Superconducting temperature, by material and method

BaNi2P2 (I4/mmm): calculated: anisotropic Eliashberg theory in r2SCAN 3.7 K; isotropic Eliashberg theory in r2SCAN 3.4 K; r2SCAN meta-GGA 3.4 K; r2SCAN, by Allen and Dynes formula 4 K; r2SCAN, by McMillan's formula 3.8 K | measured: 2.5 K (by dc magnetisation, on a polycrystal); 4 K (122 type, approximate)
BaSn5 (P6/mmm): calculated: anisotropic Eliashberg theory in PBEsol 3.2 K; PBEsol with spin–orbit coupling 3.1 K; PBEsol with spin–orbit coupling, by McMillan's formula 3.3 K; isotropic Eliashberg theory in PBEsol 3 K; PBEsol with spin–orbit coupling, by Allen and Dynes formula 3.5 K | measured: 4.4 K (roughly, by magnetisation and heat capacity, on a single crystal)
Os (P63/mmc): calculated: PBEsol with spin–orbit coupling, by Allen and Dynes formula 0.47 K; r2SCAN, by Allen and Dynes formula 0.78 K; r2SCAN, by McMillan's formula 0.77 K; PBEsol with spin–orbit coupling, by McMillan's formula 0.47 K; PBEsol with spin–orbit coupling 0.42 K; r2SCAN meta-GGA 0.7 K | measured: 0.7 K
1H-CaAlSi: calculated: r2SCAN, by Allen and Dynes formula 5.8 K; r2SCAN, by McMillan's formula 5.5 K; anisotropic Eliashberg theory in r2SCAN 5.5 K; r2SCAN meta-GGA 5.1 K; isotropic Eliashberg theory in r2SCAN 5.1 K | measured: 6.5 K (by susceptibility, resistivity and heat capacity, on a single crystal)
La4As3 (I-43d): calculated: anisotropic Eliashberg theory in PBEsol 4.2 K; r2SCAN, by Allen and Dynes formula 5.9 K; r2SCAN meta-GGA 5.5 K; r2SCAN, by McMillan's formula 5.7 K; isotropic Eliashberg theory in r2SCAN 5.4 K; isotropic Eliashberg theory in PBEsol 4.3 K; anisotropic Eliashberg theory in r2SCAN 5.5 K | measured: 0.65 K (anti-Th3P4 type)
La7Rh3 (P63mc): calculated: r2SCAN, by McMillan's formula 3.7 K; r2SCAN, by Allen and Dynes formula 3.9 K; r2SCAN meta-GGA 3.6 K | measured: 2.58 K (D10_2)
LaRhSi (P213): calculated: r2SCAN meta-GGA 0 K; anisotropic Eliashberg theory in PBEsol 0 K; anisotropic Eliashberg theory in r2SCAN 0 K; isotropic Eliashberg theory in r2SCAN 0 K; isotropic Eliashberg theory in PBEsol 0 K | measured: 4.35 K (cubic)
V (Im-3m): calculated: r2SCAN, by Allen and Dynes formula 25 K; r2SCAN, by McMillan's formula 22 K; r2SCAN meta-GGA 25 K | measured: 5.13 K (value for pure V); 5.3 K (bcc); 5.4 K (bulk)
Sr2CuO4 (I4/mmm): calculated: r2SCAN meta-GGA 0 K | measured: 95 K (maximum Tc, oxygen content 4-δ)
La3Pd4Ge4 (Immm): calculated: r2SCAN meta-GGA 4.3 K; r2SCAN, by McMillan's formula 4.6 K; r2SCAN, by Allen and Dynes formula 4.8 K | measured: 2.75 K
Zr3Bi (Pm-3n): calculated: isotropic Eliashberg theory in PBEsol 12.1 K; anisotropic Eliashberg theory in PBEsol 12.1 K | measured: 3.4 K (A15, synthesised at high pressure)
RhTe2 (Pa-3): calculated: anisotropic Eliashberg theory in PBEsol 3.7 K; isotropic Eliashberg theory in PBEsol 3 K | measured: 1.51 K (pyrite type, low-temperature modification)
HgIn (R-3m): calculated: anisotropic Eliashberg theory in r2SCAN 4.3 K; isotropic Eliashberg theory in r2SCAN 4.2 K | measured: 3.81 K; 3.8 K
A15 Nb3Te: calculated: PBEsol with spin–orbit coupling 2.9 K; PBEsol with spin–orbit coupling, by Allen and Dynes formula 3.2 K; isotropic Eliashberg theory in PBEsol 2.8 K; anisotropic Eliashberg theory in r2SCAN 3.9 K; r2SCAN meta-GGA 3.7 K; isotropic Eliashberg theory in r2SCAN 3.7 K; r2SCAN, by McMillan's formula 4 K; anisotropic Eliashberg theory in PBEsol 2.9 K | measured: 2.5 K (A15)
PdBi2 (I4/mmm): calculated: anisotropic Eliashberg theory in r2SCAN 4.6 K; isotropic Eliashberg theory in r2SCAN 4.5 K; Eliashberg theory (on r2SCAN's linear response, with PBEsol's spin-orbit correction), by isotropic Eliashberg theory 6.5 K; isotropic Eliashberg theory in PBEsol 2.8 K; anisotropic Eliashberg theory in PBEsol 2.9 K | measured: 4.8 K (β, single crystal, specific heat)
LaIrAs (I41md): calculated: anisotropic Eliashberg theory in PBEsol 4.6 K; r2SCAN meta-GGA 3.9 K; isotropic Eliashberg theory in PBEsol 4.5 K; PBEsol with spin–orbit coupling, by McMillan's formula 4.6 K; r2SCAN, by McMillan's formula 4.1 K; PBEsol with spin–orbit coupling, by Allen and Dynes formula 4.8 K; r2SCAN, by Allen and Dynes formula 4.3 K; PBEsol with spin–orbit coupling 4.4 K | measured: 3.1 K